First-principles data

compound & space group & case & measured & method & remark & result \\
\hline
Cd6S5Se & P3m1, #156 & As atom occupying a S lattice site (site 5 of 5), 6.67% As substitution & - & DFT (PBEsol) & doubtful: the moment doesn't fit the electron count, so bands are partly filled on this k-mesh & total magnetic moment per cell 0.555 μB; maximum site-projected spin moment 0.116 μB \\
zinc blende cadmium(II) selenide & - & - & CdSe (P63mc): volume = 28.05 Å³/atom (diffraction) & DFT (PBEsol) & - & cell volume per atom 28.2 A^3/atom \\
MoWS4 & Pmmn, #59 & 2D sheet, 2 monolayers & MoWS4 (alloy, P63/mmc): band gap = 2.2 eV (1 layer, 300 K, scanning tunnelling spectroscopy) & HSEsol & - & calculated band-gap energy 1.84 eV \\
Ga2InP3 & P3m1, #156 & Sn atom occupying a Ga lattice site (site 1 of 2), 1 in every 8 substituted & - & WC & doubtful: it includes the strain energy of another functional's geometry & substitutional energy 1.28 eV \\
MoGeSi & Pnma, #62 & (100) facet, film thickness 6.2 Å & - & DFT (PBE) & - & E_vac − EF 4.86 eV \\
PtCoGeSi & Pmn2_1, #31 & (100) facet, film thickness 5.2 Å & - & DFT (r2SCAN) & - & E_vac − EF 4.82 eV \\
Ru (elemental ruthenium) & - & (0001)-oriented slab, with a thickness of about 8 Å & - & DFT (r2SCAN) & - & E_vac − EF 4.99 eV \\
wurtzite SiGe & P6_3mc, #186 & neutral Ge-on-Si antisite, germanium-rich, 36 atoms/cell & - & DFT (PBEsol) & doubtful: it includes the strain energy of another functional's geometry & formation energy E_f 0.05 eV \\
Ga2NP & R3m, #160 & (11-20) facet, film thickness 3.5 Å & - & optB88-vdW & - & E_vac − E_VBM 5.92 eV \\
GaIn2As3 & P3m1, #156 & (11-20) facet, film thickness 8.4 Å & - & DFT-LDA & - & calculated smallest valence-to-conduction band gap at the same k-point 0.868 eV \\
Na3Cl2I & P-3m1, #164 & with +2.4% equibiaxial strain parallel to (0001) in the ordered crystal's frame & - & DFT-LDA & - & calculated maximum bandgap in the neighbourhood of the Fermi energy 2.700 eV; calculated energy gap between occupied and unoccupied states 2.700 eV \\
Co3NiSi8 & I4/mmm & neutral Si interstitial, 24-atom cell & - & DFT (r2SCAN) & - & density of states N(E) averaged over approximately EF ± 0.4 eV 0.199 states/eV per atom \\
AlSb (aluminium antimonide) & Cmc2_1, #36 & neutral vacancy on the Sb sublattice, +1.2% biaxial (11-20) strain, 32-atom supercell, Al-rich conditions & - & DFT (PBE) & - & formation energy E_f 3.25 eV \\
Al2InSc2N5 & R3m, #160 & Zn atom occupying an In lattice site, 1 in every 4 substituted & - & DFT (PBEsol) & - & unit-cell parameter a 3.067 Å; lattice constant c 37.54 Å; avg. dopant–NN distance (6 neighbors) 2.258 Å; relative change in mean atomic volume -1.129 % \\
NbSiC2 & R3m, #160 & (11-20) facet, film thickness 8.0 Å & - & DFT (PBEsol) & - & E_vac − EF 4.04 eV \\
layered hexagonal aluminium nitride & - & neutral N self-interstitial, supercell size: 48 atoms & - & PBE+rVV10L & - & total magnetic moment per cell 1 μB; maximum site-projected spin moment 0.246 μB \\
Zn3HgMgS5 & R3m, #160 & (11-20) facet, film thickness 5.8 Å & - & DFT (PBEsol) & - & CBM depth below vacuum 3.85 eV \\
BN (boron nitride) & - & 2D sheet & - & hybrid DFT (HSE06) & - & CBM depth below vacuum 0.94 eV \\
Ga4In2Au3 & P-3m1, #164 & - & - & DFT (PBEsol) & - & cell volume per atom 20.4 A^3/atom \\
Al2CuAg & P-6m2, #187 & (11-20) facet, film thickness 5.7 Å & - & r2SCAN+SOC & - & E_vac − EF 4.26 eV \\
MnLi2O2 & P-3m1, #164 & (0001) facet, film thickness 15.7 Å & - & PW91 & - & calculated band-gap energy 1.03 eV \\
AlIn2GaSe4 & I222 & - & - & DFT (r2SCAN) & doubtful: the cell and its end members may not have kept one structure & energy of mixing ΔE_mix (reference states: In3GaSe4 and Al3GaSe4, both in space group I-42m) 97.92 meV per atom \\
ThCr2Si2-type Pd2BaAs2 & - & (100) facet, film thickness 6.7 Å & - & DFT (PBEsol) & - & surface energy per unit area 0.83 J/m² \\
Al5P2As3 & R3m, #160 & (11-20) facet, film thickness 7.9 Å & - & hybrid DFT (HSE06) & - & CBM depth below vacuum 4.03 eV \\